DFT results

When AuScO2 in P63/mmc (fixed ScAgO2 cell) is calculated with DFT (LDA), the theoretical electronic band gap is 1.70 eV.
We ran HSEsol on zinc blende aluminum antimonide (ε_[110] = +3%, uniaxial) and found that its theoretical electronic band gap is 1.48 eV. Experiment gives unstrained AlSb (F-43m) a band gap of 1.62 eV (300 K).
When Ti3Sb in Pm-3n is calculated with DFT-r2SCAN, the theoretical electronic band gap is 0.00 eV. Experiment gives it a band gap of 0 eV (A15, a metal, no gap).
When zinc blende aluminum arsenide in F-43m (fixed GaAs cell) is calculated with HSE06@PBE, the theoretical electronic band gap is 2.10 eV. In the lab, unstrained AlAs (F-43m) shows a band gap of 2.16 eV.
When AgNb3 in Cmmm is calculated with DFT-r2SCAN, the theoretical electronic band gap is 0.00 eV. In the lab, AgNb3 (phase not stated) shows a band gap of 0 eV (a metal, no gap).
When Y2B in R-3m (fixed Y2C cell) is calculated with PW91, the theoretical electronic band gap is 0.00 eV.
We ran DFT-HSE06 on AgCuI2 in P-4m2 and found that its theoretical electronic band gap is 2.45 eV.
When BeHgS2 in R3m (+3.6% uniaxial strain along [0001]) is calculated with HSE06@PBE, the theoretical electronic band gap is 1.47 eV.
We ran SCAN on calcium carbide (CaC2) in I4/mmm (at a pressure of 10 GPa) and found that its theoretical electronic band gap is 1.11 eV.
We ran DFT (LDA) on 2H-tin disulfide in P-3m1 (ε_biax = +1.5% in the (0001) plane) and found that its theoretical electronic band gap is 0.88 eV. In the lab, SnS2 (P-3m1) shows a band gap of 2.1 eV (n-type).
When AlBAs2 in P3m1 is calculated with GLLB-SC, the theoretical electronic band gap is 0.61 eV.
We ran HSE06@PBE on ZnMgSe2 in R3m and found that its theoretical electronic band gap is 2.63 eV.
When ScGaN2 in P3m1 (+2% biaxial strain in the (0001) plane) is calculated with GW (G0W0 from PBE), the theoretical electronic band gap is 2.61 eV.
When halite (sodium chloride) is calculated with HSE06@PBE, the theoretical electronic band gap is 6.47 eV. Experiment gives it a band gap of 8.6 eV (298 K).
We ran DFT (LDA) on Zn3CdO4 in Cm and found that its theoretical electronic band gap is 0.31 eV. Experiment gives Zn3CdO4 (alloy, P63mc) a band gap of 2.46 eV (film, near-band-edge luminescence).
We ran LDA (VWN) on fluorite-type strontium chloride (ε_[111] = -3%, uniaxial) and found that its theoretical electronic band gap is 5.03 eV. When unstrained SrCl2 (Fm-3m) is measured, the band gap is 7.5 eV.
We ran HSE06@PBE on rock salt magnesium sulfide in Fm-3m (ε_[110] = +1.5%, uniaxial) and found that its theoretical electronic band gap is 3.74 eV.
We ran DFT-PBEsol on IrScSi3 in I4mm and found that its theoretical electronic band gap is 0.00 eV.
We ran AM05 on half-Heusler ScNiSb in F-43m (+1% biaxial strain in the (111) plane) and found that its theoretical electronic band gap is 0.26 eV. Measurements on unstrained ScNiSb (F-43m) find a band gap of 0.38 eV (Arrhenius fit of resistivity).
When RhCu3 in Pm-3m is calculated with WC, the theoretical electronic band gap is 0.00 eV.
We ran DFT-PBE on MoTaC2 in P-3m1 and found that its theoretical electronic band gap is 0.00 eV.
When Cu2TaTi in Fm-3m is calculated with DFT-PBE, the theoretical electronic band gap is 0.00 eV.
We ran DFT (LDA) on GaSrGeH in P3m1 (ε_biax = +1.5% in the (0001) plane) (remark: doubtful: the gap is so narrow that the bands may be crossed or inverted) and found that its theoretical electronic band gap is 0.03 eV.
When AuIn2 in Fm-3m (-3% biaxial strain in the (001) plane, other dimensions held) is calculated with PBEsol+D3(BJ), the theoretical electronic band gap is 0.00 eV. In experiments on unstrained AuIn2 (Fm-3m), the band gap is 0 eV (a metal, no gap).
When HgCdS2 in P-4m2 is calculated with DFT-PBE, the theoretical electronic band gap is 0.30 eV.
When cadmium chloride (CdCl2) in R-3m is calculated with r2SCAN+rVV10, the theoretical electronic band gap is 4.04 eV. In the lab, it shows a band gap of 6.4 eV (single crystal, near-normal-incidence reflectance).
When rock salt hafnium carbide in Fm-3m (at a pressure of 4 GPa) is calculated with DFT-PBE, the theoretical electronic band gap is 0.00 eV.
We ran DFT-HSE06 on FeSi-type ruthenium monosilicide (remark: doubtful: the step to a band edge, which was taken from another method's bands, may not hold here) and found that its theoretical electronic band gap is 0.66 eV. In the lab, it shows a band gap of 0.31 eV (activated resistivity).
We ran WC on gallium antimonide-I (at a pressure of 0.5 GPa) (remark: doubtful: the gap is so narrow that the bands may be crossed or inverted) and found that its theoretical electronic band gap is 0.05 eV. Experimentally, GaSb (zincblende, F-43m) at ambient pressure has a band gap of 0.73 eV (300 K).
We ran HSE03 on T2-Al2MgC2 (ε_[11-20] = +1%, uniaxial) and found that its theoretical electronic band gap is 2.26 eV.
We ran HSE06@PBE on 3C-SiC in F-43m (at 5 GPa) and found that its theoretical electronic band gap is 2.27 eV. In experiments on SiC (3C, F-43m) at ambient pressure, the band gap is 2.2 eV (298 K).
When zinc-blende CdS in F-43m (-1.2% biaxial strain in the (001) plane) is calculated with HSE06@PBE, the theoretical electronic band gap is 2.01 eV. Experiment gives unstrained CdS (zincblende, F-43m) a band gap of 2.4 eV (300 K, direct).